When InGaSe2 (space group P3m1) (+1.5% biaxial strain in the (0001) plane, other dimensions held) is calculated with PBEsol+D3(BJ) (remark: doubtful: the gap is so narrow that the bands may be inverted), the directionally averaged hole effective mass (harmonic mean) is 0.117 m_0.

When CaAl$_{2}$PbO$_{6}$ (space group P4/mmm) is calculated with MACE-MPA-0 (machine-learned potential), the incompressibility is 129 GPa.

We ran PET-OMat-S (machine-learned potential) on HfWN$_{2}$ (space group P$\bar{6}$m2) and found that its C$_{44}$ is 149.8 GPa, its Hill-averaged Poisson ratio is 0.339, its v$_{L}$ (polycrystal) is 5.529 km s⁻¹, its isotropic aggregate V$_{S}$ is 2.727 km s⁻¹ and its Debye temperature from elastic wave velocities is 408.1 K.

We ran PBEsol on Nb3Ru2Al7 (space group Fmmm) (-0.5% biaxial strain in the (100) plane) and found that its theoretical energy gap is 0.00 eV.

We ran PBEsol on TiTaGe$_{2}$ (space group Pmm2) (-2% biaxial strain parallel to (100)) and found that its d$_{max}$ from Ge to its first coordination shell is 3.050 Å and its strain along the (100) plane normal is 3.129 %.

We ran AM05 on HfWO5 (space group C2) and found that its conduction-band effective mass is 2.09 m_0.

We ran PBE on ordered Si$_{1.5}$Ge$_{1.5}$N$_{4}$ (space group Pm) (+2.4% biaxial strain parallel to (001)) (remark: doubtful) and found that its energy relative to the unstrained structure is 15.26 meV/atom.

We ran PET-OMat-S (machine-learned potential) on TaCo$_{7}$ (space group P4/mmm) and found that its C$_{44}$ is 143.1 GPa.

We ran PBEsol on PdAg$_{3}$Cu$_{2}$Sn$_{2}$ (space group Pm) (+1% biaxial strain parallel to (100), zero out-of-plane strain) and found that its mean nearest-neighbour distance is 2.760 Å, its minimum first-shell coordination distance d$_{min}$ of Pd is 2.705 Å and its d$_{max}$ from Pd to its first coordination shell is 3.063 Å.

When ordered Ge$_{0.25}$Si$_{0.75}$ (space group P2$_{1}$/m) (P = 3 GPa) is calculated with GFN1-xTB (tight binding) (remark: without LO-TO splitting), the highest optical phonon frequency at Γ is 472 cm^-1. Measurements on Ge0.25Si0.75 (diamond-type random alloy, Fd-3m) find a highest zone-centre phonon of 502 cm⁻¹ (film, 300 K, Raman scattering).

When GaAs (space group F$\bar{4}$3m) (lattice parameters set to GaP values) is calculated with PBEsol0, the theoretical energy gap is 2.46 eV. In experiments on unstrained GaAs (sphalerite, F-43m), the band gap is 1.42 eV (298 K).

We ran PET-OMAD-S (machine-learned potential) on SiC (space group Cc) and found that its mean atomic volume is 10.7 Å³ per atom. Measurements on SiC (R3m) find a volume of 10.33 Å³/atom (diffraction).

When BaAl$_{2}$HfO$_{6}$ (space group I$\bar{4}$2m) (lattice parameters set to SrAl$_{2}$HfO$_{6}$ values) is calculated with PBEsol, the mean nearest-neighbour distance is 1.978 Å and the average nearest-neighbor distance at the 20-coordinate Ba site is 2.867 Å.

We ran PBE on RuAg (space group R$\bar{3}$m) and found that its theoretical energy gap is 0.00 eV.

When a 2D sheet of HgGeTe$_{2}$ (ε$_{biax}$ = +2.4% in plane) is calculated with HSE06, the theoretical energy gap is 0.56 eV.

We ran PBE on Sn2SeTe (space group R-3m) (+3% uniaxial strain along [1-100]) and found that its a-axis length is 4.503 Å, its cell parameter along the c axis is 42.56 Å, its mass density is 6.028 g/cm³, its mean nearest-neighbour distance is 3.099 Å, its minimum first-shell coordination distance d$_{min}$ of Sn is 3.043 Å and its d$_{max}$ from Sn to its first coordination shell is 3.206 Å.

We ran PBE on MgNiPCl (space group I$\bar{4}$m2) and found that its ΔE$_{f}$ is -0.46 eV per atom.

We ran AM05 on defect chalcopyrite HgGa$_{2}$S$_{4}$ (space group I$\bar{4}$) and found that its directionally averaged hole effective mass (harmonic mean) is 0.425 m_0.

When cubic perovskite CsGeI$_{3}$ is calculated with r2SCAN, the mean atomic volume is 42.4 Å³ per atom. In the lab, CsGeI3 (R3m) shows a volume of 42.79 Å³/atom (293 K, diffraction).

When L12 PtNi$_{3}$ is calculated with EAM (force field), the v$_{L}$ (polycrystal) is 4.757 km s⁻¹, the isotropic aggregate V$_{S}$ is 2.283 km s⁻¹ and the Debye temperature from elastic wave velocities is 339.1 K.

When B$_{2}$AsSb (space group R3m) (-1% [0001] uniaxial strain) is calculated with PBEsol, the mean atomic volume is 15.6 Å³ per atom.

When willemite-II Si3N4 (space group I-43d) (+2% biaxial strain in the (001) plane) is calculated with r2SCAN+rVV10, the mean atomic volume is 9.7 Å³ per atom. When unstrained Si3N4 (P63/m) is measured, the volume is 10.39 Å³/atom (150 K, diffraction).

When HgPtO$_{2}$ (space group R$\bar{3}$m) is calculated with MACE-MPA-0 (machine-learned potential), the mean atomic volume is 15.5 Å³ per atom.

When AuGaSSe (space group P-6m2) is calculated with PBE+D3(BJ), the mass density is 6.510 g/cm³, the mean nearest-neighbour distance is 2.432 Å, the a-axis length is 3.903 Å, the cell parameter along the c axis is 14.61 Å and the average nearest-neighbor distance at the 4-coordinate Au site is 2.523 Å.